DFT results

Crystal & Space group & Case & measured & Functional & Result \\
\hline
RhZrHf2 & P4/mmm & - & - & HSE06 & N(E) within ~0.2 eV of E_F 0.732 states/eV per atom \\
AlCuHf & Immm & - & - & PBEsol & N(E) within ~0.2 eV of E_F 0.701 states/eV per atom; orientationally averaged unscreened plasma frequency 4.367 eV; direction-averaged ρλ 11.08 10⁻¹⁶ Ω m² \\
TaSe2 (tantalum(IV) selenide) & R-3m & - & - & rVV10 & N(E) within ~0.2 eV of E_F 0.579 states/eV per atom; Fermi-surface average of v_F 4.681 10⁵ m/s \\
TaW2 & Cmcm & at the lattice parameters of W2Mo & - & PBEsol & N(E) within ~0.2 eV of E_F 0.379 states/eV per atom \\
HgLiNaF6 & P312 & - & - & TPSS & N(E) within ~0.2 eV of E_F 1.108 states/eV per atom \\
Nb3Se2Te4 & P3m1 & pressure: 1 GPa & - & rev-vdW-DF2 & N(E) within ~0.2 eV of E_F 1.031 states/eV per atom \\
ZrSi3CGe3 & R3m & - & - & r2SCAN+SOC & N(E) within ~0.2 eV of E_F 0.068 states/eV per atom \\
Mg2AuZn3 & R-3m & - & - & SCAN+rVV10 & N(E) within ~0.2 eV of E_F 0.232 states/eV per atom \\
AlCo7 & Fm-3m & +1.5% strain along the [001] axis, no transverse cell relaxation & - & PBEsol+SOC & N(E) within ~0.2 eV of E_F 1.410 states/eV per atom; maximum site-projected spin moment 1.616 Bohr magnetons; magnitude of the largest atomic orbital magnetic moment 0.082 Bohr magnetons \\
LiAu3Y4 & P4/mmm & +2.4% (001) biaxial strain & - & r2SCAN+SOC & N(E) within ~0.2 eV of E_F 0.594 states/eV per atom; elastic strain energy 10.93 meV/atom; average in-plane stress (tensile positive) 3.043 GPa \\
ZrGe (zirconium monogermanide) & Cmcm & +3% (001) biaxial strain & - & LDA & N(E) within ~0.2 eV of E_F 0.337 states/eV per atom; Fermi-surface average of v_F 4.330 10⁵ m/s; elastic strain energy 23.20 meV/atom; average in-plane stress (tensile positive) 6.715 GPa \\
NiAgTe2 & R-3m & - & - & r2SCAN+rVV10 & N(E) within ~0.2 eV of E_F 0.585 states/eV per atom; Fermi-surface average of v_F 5.716 10⁵ m/s \\
AlCaSr & P4/nmm & - & - & HSEsol & N(E) within ~0.2 eV of E_F 0.635 states/eV per atom \\
Al2B3As3Sb2 & Imm2 & at 16 GPa & - & HISS & N(E) within ~0.2 eV of E_F 0.134 states/eV per atom \\
PbBe2S3 & P-3m1 & - & - & PBEsol & N(E) within ~0.2 eV of E_F 0.124 states/eV per atom; shear modulus (VRH average) 39.94 GPa; Young's modulus (Voigt–Reuss–Hill average) 104.4 GPa; stiffness matrix element C11 132.0 GPa; stiffness matrix element C12 67.68 GPa; stiffness matrix element C13 55.69 GPa \\
Zn4TaTi & P4/mmm & at the lattice parameters of TiVZn4 & - & HSE06 & N(E) within ~0.2 eV of E_F 0.332 states/eV per atom \\
Sn2Cu2Ni3Co & Fmmm & pressure: 3 GPa & - & PBEsol & N(E) within ~0.2 eV of E_F 0.437 states/eV per atom \\
Nb3Co2Cu & P-3m1 & - & - & r²SCAN & N(E) within ~0.2 eV of E_F 0.811 states/eV per atom \\
InAu2Y3 & P4/mmm & -2% (100) biaxial strain & - & MS-B86bl & N(E) within ~0.2 eV of E_F 0.583 states/eV per atom; elastic strain energy 6.976 meV/atom; average in-plane stress (tensile positive) -2.086 GPa \\
Pt3Se4Te2 & P3m1 & uniaxial strain ∥ [11-20]: +1.6% & - & OFR2 & N(E) within ~0.2 eV of E_F 0.319 states/eV per atom \\
In4PtIrSr2 & Amm2 & at the lattice parameters of Sr2CoIrIn4 & - & r²SCAN & N(E) within ~0.2 eV of E_F 0.469 states/eV per atom \\
Nb2GaC MAX phase & P63/mmc & +0.75% biaxial strain in the (0001) plane & - & mBEEF & N(E) within ~0.2 eV of E_F 0.426 states/eV per atom; elastic strain energy 1.588 meV/atom; average in-plane stress (tensile positive) 2.368 GPa \\
fcc Ir & Fm-3m & +1.6% uniaxial strain along [110], other dimensions held & Ir (Fm-3m): product of resistivity and mean free path = 3.8 10⁻¹⁶ Ω m² (film, 295 K, by Fuchs' model, Fuchs-Sondheimer fit of resistivity against thickness) & LDA & N(E) within ~0.2 eV of E_F 0.947 states/eV per atom; Fermi-surface average of v_F 7.680 10⁵ m/s; orientationally averaged unscreened plasma frequency 10.49 eV; direction-averaged ρλ 3.723 10⁻¹⁶ Ω m²; elastic strain energy 7.760 meV/atom; axial stress under uniaxial loading (tensile positive) 11.08 GPa \\
AlCu2Ti3 & P4/mmm & - & - & LDA & N(E) within ~0.2 eV of E_F 0.974 states/eV per atom \\